Computed values

formula  symmetry  system  method  remark  theoretical Eg (direct) [eV]  experimental value
Na₂SO  P6̄m2  external pressure of 5 GPa  DFT-LDA  -  0.910  -
CaF₂  Pmc2₁  -  HSE06@PBE  -  8.972  CaF2 (Fm-3m): smallest direct gap = 12.1 eV (far-UV reflectance)
Al₅GaN₆  P4/mmm  -  GW (G₀W₀@PBEsol)  -  4.887  -
zinc-blende InSb  F-43m  -  TASK  -  0.469  band gap = 0.16 eV
wurtzite GaN  P63mc  +3.6% biaxial strain in the (11-20) plane, other dimensions held  r2SCAN meta-GGA  -  1.640  unstrained GaN (P63mc): band gap = 3.34 eV
NaGaF₄  I4̄m2  -  HSE06@PBE  -  6.893  -
rutile HfO2  P42/mnm  -  optB86b-vdW  -  3.914  HfO2 (monoclinic, P21/c): smallest direct gap = 5.61 eV (powder, 300 K, diffuse reflectance)
GaAlO₃  R3c  -  r2SCAN meta-GGA  -  4.782  GaAlO3 (alloy, R-3c): band gap = 6.45 eV (film, XPS energy-loss onset)
R-Nb₂O₅  -  +1.5% strain along the [010] axis, no transverse cell relaxation  HSE06@PBE  -  4.848  unstrained Nb2O5 (orthorhombic, Pbam): band gap = 3.5 eV
LiBeP  P4/nmm  -  DFT (PBE)  -  1.594  -
TaSb₂VO₁₀  Amm2  biaxially strained by +1.5% in the (010) plane  DFT (PBEsol)  -  1.175  -
La2O3  P6/mmm  -  HSE06@PBE  -  3.532  La2O3 (C-form, Ia-3): optical gap = 5.6 eV (film, onset of strong absorption, UV absorption edge)
Al3B5N8  Cm  +2% uniaxial strain along [100], other dimensions held  PBEsol+D3(BJ)  -  3.184  -
anatase (TiO₂)  -  biaxially strained by -2% in the (110) plane  GW (G₀W₀@PBE)  -  3.878  unstrained TiO2 (anatase, I41/amd): smallest direct gap = 3.5 eV
MgGeO3  P4mm  at 1.5 GPa  DFT-LDA  -  2.427  MgGeO3 (Pbca) at ambient pressure: optical gap = 5.68 eV (polycrystal, 295 K, diffuse reflectance)
AlI₃O₉  P6₃  -  HSE03  -  4.367  -
ordered InCl₀.₅I₀.₅  Amm2  biaxially strained by +3.6% in the (001) plane  HSE06 hybrid DFT  -  1.846  -
SrGeS₃  R3m  -  HSE06@PBE  -  0.892  -
BaSrPb2O6  Imm2  +4.5% shear strain between [100] and [010]  DFT (PBE)  -  0.453  -
Hg₂SnSe₄  I4̄  biaxially strained by -2% in the (001) plane  DFT (PBE)  -  0.228  -
ordered Ga₀.₅Al₀.₅Sb  P3m1  -4.5% (112̄0) biaxial strain, out-of-plane dimension fixed  HSE06@PBE  -  0.631  -
pyrochlore La₂Ti₂O₇  Fd3̄m  biaxially strained by +3% in the (001) plane  DFT (PBE)  -  2.521  unstrained La2Ti2O7 (monoclinic perovskite, P21): band gap = 3.8 eV
LiZnP  F-43m  +1% biaxial strain in the (001) plane  GW (G₀W₀@PBE)  -  2.085  -
ordered PbZr₀.₅Ti₀.₅O₃  Pmm2  -  PBE0  -  4.435  -
BAlSb2  P-4m2  -1.2% uniaxial strain along [110]  r2SCAN+D3(BJ)  doubtful: the gap is so narrow that the bands may be crossed or inverted  0.059  -
ScBi₂AlO₆  R3  -  r2SCAN meta-GGA  -  2.150  -
ordered SnS₁.₅Se₀.₅  P3m1  biaxially strained by +1% in the (0001) plane  GW (G₀W₀@LDA)  -  1.388  -
GaSb  -  +0.8% axial strain in the [001] direction  r2SCAN meta-GGA  -  0.335  unstrained GaSb (F-43m): band gap = 0.67 eV (direct)
LaCuOSe  P4/nmm  -  HSE06 hybrid DFT  -  2.739  band gap = 2.82 eV (tetragonal, direct)
LaLuO3  Pnma  -  DFT-LDA  -  4.105  optical gap = 5.6 eV (perovskite)
ordered Mg₀.₂₅Hg₀.₂₅Zn₀.₅Te  P4̄m2  -2.25% axial strain in the [100] direction  DFT (PBEsol)  -  0.544  -
Bi2S3  R-3m  +2% uniaxial strain along [11-20], other dimensions held  PBEsol+D3(BJ)  -  0.236  Bi2S3 (Pnma): smallest direct gap = 1.7 eV (electrodeposited film)